Computed values

Crystal & Symmetry & Case & Theory & Remark & Result & observed \\
\hline
Ni2Sc2Se7 & Fd-3m & - & r2SCAN meta-GGA & - & theoretical band gap 0.0 eV & - \\
In3BP2Sb2 & Pm & - & HSE06 hybrid DFT & - & theoretical band gap 0.0 eV & - \\
B4C2Cu3RhY2 & C222 & - & r2SCAN meta-GGA & - & density 6.384 g/cm³; mean distance to the nearest neighbour 1.886 Å; lattice constant a 5.052 Å; lattice constant b 10.97 Å; lattice constant c 5.056 Å; mean distance from the Cu site to its 4 nearest neighbours 2.206 Å & - \\
CO2 & Pa-3 & at 2 GPa & r²SCAN+D3(BJ) & doubtful & hole mass (harmonic mean over directions) 3.550 m_e & - \\
B2FeIrSc & I-4m2 & - & HSE06 hybrid DFT & - & density of states within about 0.2 eV of the Fermi level 0.263 states/eV per atom; spin polarisation near the Fermi level 16.53 %; largest spin moment on one atom 2.773 μB & - \\
C17H15PO4 & P1 & - & MS-PBEl & - & theoretical smallest direct gap 3.134 eV & - \\
Fe4GaTi3 & P4/mmm & +4.5% biaxial strain parallel to (001), zero out-of-plane strain & DFT (PBEsol) & doubtful & density of states within about 0.2 eV of the Fermi level 0.788 states/eV per atom & - \\
chromium titanium aluminum carbide (TiCr2AlC2) & P63/mmc & - & r2SCAN meta-GGA & - & bulk modulus 156 GPa & - \\
Al2CV6 & Immm & - & MS1 & - & density of states within about 0.2 eV of the Fermi level 0.566 states/eV per atom & - \\
ordered TiGa0.5Al1.5 & R-3m & - & PET-MAD-S 1.6 (machine-learned potential) & - & shear modulus (Hill average) 91.02 GPa; Young's modulus (Hill average) 212.9 GPa; elastic constant C11 231.9 GPa; elastic constant C12 44.77 GPa; elastic constant C13 46.11 GPa; elastic constant C33 228.4 GPa & - \\
Sc4PtNi2Al & R-3m & -1.5% biaxial strain in the (0001) plane & HSE12s & - & volume 17 Å³ per atom & - \\
ordered Al0.5In2.5Zr2 & P4/mmm & - & PET-OMAD-S (machine-learned potential) & - & lowest optical phonon at the zone centre (negative if imaginary) -34.63 cm⁻¹ & - \\
Al2CoCu & I4/mmm & - & HSE06 hybrid DFT & - & theoretical band gap 0.0 eV & - \\
AlGa2N3 & Cmc21 & - & HSEsol & - & theoretical band gap 4.0 eV & AlGa2N3 (alloy, P63mc): band gap 4.09 eV (film, photoluminescence peak) \\
C14H8Fe2N6O4S4 & P-1 & - & DFT-LDA & doubtful & hole mass (harmonic mean over directions) 4.591 m_e & - \\
HgSe7Zn6 & R3m & - & Stillinger-Weber (force field) & - & bulk modulus 62 GPa & - \\
sodium hexafluoroantimonate (NaSbF6) & Fm-3m & - & SevenNet-0 (machine-learned potential) & - & energy of formation -2.5 eV per atom & formation enthalpy -2060 kJ/mol (298 K) \\
Ga2Rh2U & Fmmm & - & MACE-MPA-0 (machine-learned potential) & - & shear modulus (Hill average) 24.30 GPa; Young's modulus (Hill average) 68.38 GPa; highest zone-centre vibration of the computed cell 264.8 cm⁻¹; Poisson's ratio (Hill average) 0.407; longitudinal speed of sound in a polycrystal 3.793 km/s; transverse speed of sound in a polycrystal 1.504 km/s & - \\
ordered CuZn0.5Cd0.5GaS3 & P1 & under biaxial strain of +2.4% in the (001) plane & HSE06 hybrid DFT & - & theoretical smallest direct gap 1.537 eV; hole mass (harmonic mean over directions) 0.545 m_e; mean in-plane stress, positive in tension 3.287 GPa & - \\
C10H8Br2F2N2Ni & P-1 & P = 0.5 GPa & HSEsol & - & theoretical smallest direct gap 3.562 eV & - \\
Ge2Hf3Ni3Si & P-62m & under biaxial strain of +2.4% in the (10-10) plane & r2SCAN meta-GGA & - & volume 15 Å³ per atom & - \\
ordered Sb3Te0.5Se1.5 & Pm & under biaxial strain of +1.2% in the (100) plane & r2SCAN meta-GGA & - & density of states within about 0.2 eV of the Fermi level 0.395 states/eV per atom; energy relative to the unstrained cell 1.627 meV/atom; mean in-plane stress, positive in tension 0.738 GPa & - \\
PbSnS2 & Amm2 & - & DFT-LDA & - & volume 23 Å³ per atom & - \\
CoFeIP & - & isolated sheet & r2SCAN meta-GGA & doubtful & lattice constant a 3.710 Å; lattice constant b 3.768 Å; mean distance to the nearest neighbour 2.228 Å; height between the outermost atoms 2.674 Å; shortest distance from I to its first shell of neighbours 2.460 Å; longest distance from I to its first shell of neighbours 2.475 Å & - \\
Al3NiPd2Zr3 & P-62m & under uniaxial strain of +0.5% in the [11-20] direction & TPSS & - & density of states within about 0.2 eV of the Fermi level 0.486 states/eV per atom & - \\
Al4B3InN8 & R3m & - & r2SCAN meta-GGA & - & mean electron mass 0.70 electron masses & - \\
PtS6SnW & P3m1 & - & rev-vdW-DF2 & - & volume 20 Å³ per atom & - \\
BaHgSb2 & P4/nmm & - & optB88-vdW & - & energy of formation -0.5 eV per atom & - \\
CrHf3N6Zr2 & P2/m & under uniaxial strain of +1% in the [100] direction & PET-OMat-S (machine-learned potential) & - & energy relative to the unstrained cell 0.947 meV/atom; uniaxial stress, positive in tension 2.704 GPa & - \\
AlCo8Fe4Si3 & Pm-3m & - & SevenNet-0 (machine-learned potential) & - & lowest optical phonon at the zone centre (negative if imaginary) 57.19 cm⁻¹ & - \\
Ag2Br6Ir & Fm-3m & - & DFT (PBEsol) & - & energy of formation -0.1 eV per atom & - \\
Ga4NP3 & P3m1 & under uniaxial strain of +2% in the [1-100] direction & DFT (PBEsol) & - & theoretical band gap 0.0 eV & - \\